monoclinic Ca1 Sb2 (space group P2_1/m) | PET-OMat-S (machine-learned potential) | V/N: 29.1 A^3/atom
cubic Pd1 Ru1 Zr2 (space group Fm-3m) | r2SCAN | wavenumber of the lowest-lying optical phonon at the Brillouin zone centre (negative if imaginary): 104.1 cm⁻¹
MnPd3 (space group R-3m) | r2SCAN | V/N: 14.8 A^3/atom [measured: MnPd3 (I4/mmm): volume = 14.83 Å³/atom (diffraction)]
tetragonal Ge1 Mg4 Mn4 Si2 Sn1 (space group I4mm) | PET-OMat-S (machine-learned potential) | ΔEf: -0.16 eV per atom